Computed values

We ran PBEsol on CrPt$_6$Sb (space group P4/mmm) and found that its volume is 15.4 Å³ per atom.
We ran r2SCAN on Hf$_3$Rh (space group Cmcm) and found that its volume is 19.8 Å³ per atom.
When InB4N3P2 (space group R3m) is calculated with PET-MAD-S 1.6 (machine-learned potential), the volume is 10.1 Å³ per atom.
We ran rVV10 on C$_7$BrF$_4$N (space group Pna2$_1$) (4 GPa) and found that its volume is 11.7 Å³ per atom. In experiments on C7BrF4N (Pna21) at ambient pressure, the volume is 14.34 Å³/atom (180 K, diffraction).
We ran r2SCAN on CsAgC$_2$ (space group P4$_2$/mmc) and found that its volume is 30.3 Å³ per atom.
We ran PBEsol on IrCu$_2$Ni (space group I4/mmm) (-1.6% biaxial strain parallel to (100)) and found that its volume is 11.8 Å³ per atom.
We ran OFR2 on Ru2BiO6 (space group P-31m) and found that its volume is 12.5 Å³ per atom.
When V5Ir (space group Cmmm) (-1.5% biaxial strain in the (100) plane) is calculated with r2SCAN, the volume is 13.1 Å³ per atom.
We ran HSE06 on Ti$_2$MnPd$_2$CoAl$_2$ (space group P-4m2) (remark: doubtful) and found that its volume is 13.8 Å³ per atom.
We ran PBEsol on In$_5$N$_2$Sb$_3$ (space group Imm2) (uniaxially strained by -1.6% along [010]) and found that its volume is 22.9 Å³ per atom.
We ran r2SCAN+D3(BJ) on C10H6Tl2F4N4 (space group C2/m) and found that its volume is 12.2 Å³ per atom.
When Fe2PtNiN (space group P4/mmm) (at 10 GPa) is calculated with SevenNet-0 (machine-learned potential), the volume is 10.7 Å³ per atom.